Calculations on CsRbBrI (P4/mmm) (uniaxially strained by -3% along [100]) with B3PW91 yield a calculated band gap of 5.4 eV.
Calculations on Hf3ZrPd4Ge4 (Cm) (uniaxially strained by +0.5% along [100]) with HSE06 yield a density of states within about 0.4 eV of the Fermi level of 0.204 states/eV per atom.
With PET-MAD-S 1.6 (machine-learned potential), we obtain for Pb3ZnS4 (P4/mmm) (remark: without LO-TO splitting) a top optical phonon of 325 cm⁻¹.
Calculations on NbSi (Cmmm) with r²SCAN yield a density of states within about 0.2 eV of the Fermi level of 0.477 states/eV per atom and a mean Fermi velocity of 7.914 10⁵ m/s.
With TPSS, we obtain for Sr2FeTaO6 (P4/mmm) a net moment of 0.4 μB per atom.
With r²SCAN, we obtain for Ga5Al2Sb7 (I-4m2) a volume of 29 Å³ per atom.
Calculations on Ag2SiS3 (P21/c) (+2% uniaxial strain along [010]) with PBEsol yield a hole mass (harmonic mean over directions) of 1.866 m_e, an energy relative to the unstrained cell of 1.068 meV/atom and a uniaxial stress, positive in tension of 0.842 GPa.
Calculations on MnCu5Sb (P4/mmm) with LDA yield a density of states within about 0.2 eV of the Fermi level of 0.498 states/eV per atom, a spin polarisation near the Fermi level of -26.65 % and a largest spin moment on one atom of 3.243 μB.
Calculations on MgCdZnHgS4 (Pmm2) with SCAN+rVV10 yield an energy of formation of -0.9 eV per atom.
With PET-OMat-S (machine-learned potential), we obtain for RhCu5 (R32) a bulk modulus of 156 GPa.
Calculations on C11H13ClN2O (P-1) (uniaxially strained by +1.5% along [100]) with r2SCAN+D4 yield a volume of 10 Å³ per atom. In experiments on unstrained C11H13ClN2O (P-1), the volume is 9.93 Å³/atom (296 K, diffraction).
Calculations on Co3Ni7 (Amm2) (+2% uniaxial deformation along [100], cell otherwise fixed) with rMS-RPBEl yield a calculated band gap of 0.0 eV.